First-principles data

HLE17 predicts that Cd3GeS3Te in Amm2 (-4.5% biaxial strain in the (001) plane, other dimensions held) has a hole mass (harmonic mean over directions) of 0.639 m_e. Measurements on unstrained C6H8N2O2 (P21/c) find a volume of 9.31 Å³/atom (293 K, diffraction). rVV10 predicts that monoclinic C$_{6}$H$_{8}$N$_{2}$O$_{2}$ in P2$_{1}$/c ((010) biaxial strain, ε = -1%) has a volume of 8.3 Å³/atom. HSEsol predicts that monoclinic HgCdZn$_{3}$SeTe$_{4}$ in Pm (+1.5% uniaxial strain parallel to [010]) has a calculated smallest direct gap of 0.652 eV. MS1 predicts that rhombohedral InMoMg$_{2}$O$_{6}$ in R3 ((0001) biaxial strain, ε = +1%) has a magnetic moment of 0.10 μB/atom. PET-OMat-S+D3(BJ) (machine-learned potential) predicts that tetragonal CdAgSbS$_{4}$ in I-4 has an elastic constant C44 of 16.96 GPa, a Poisson's ratio (Hill average) of 0.348, a longitudinal speed of sound in a polycrystal of 2.868 km/s, a transverse speed of sound in a polycrystal of 1.385 km/s and an elastic Debye temperature of 157.4 K. DFT (PBEsol) predicts that tetragonal Ba$_{4}$SbTe$_{2}$I in I4/mmm has a hole mass (harmonic mean over directions) of 0.321 m_e, a shear modulus (Hill average) of 16.00 GPa, a Young's modulus (Hill average) of 40.42 GPa, an elastic constant C11 of 74.63 GPa and an elastic constant C12 of 7.20 GPa. rev-vdW-DF2 gives monoclinic Bi$_{2}$PbTe$_{2}$Se$_{2}$ in P2/m (+3% uniaxial strain parallel to [100]) a calculated band gap of 0.24 eV. TPSS gives tetragonal CoHgC$_{4}$N$_{4}$Se$_{4}$ in I-4 a magnetic moment of 0.21 μB/atom. HISS predicts that rhombohedral Pt$_{7}$Mo$_{6}$ in R-3m has a calculated band gap of 0.00 eV. r2SCAN+D3(BJ) predicts that orthorhombic TiSe$_{5}$ in Cmcm (pressure: 1 GPa) has a longest distance from Se to its first shell of neighbours of 2.915 Å and a change in volume of -3.114 %. MS1 predicts that tetragonal MoTi$_{2}$Zr in P4/mmm has a calculated band gap of 0.00 eV. DFT (r2SCAN) gives SrAg2Te2 in C2/c a volume of 31.3 Å³/atom.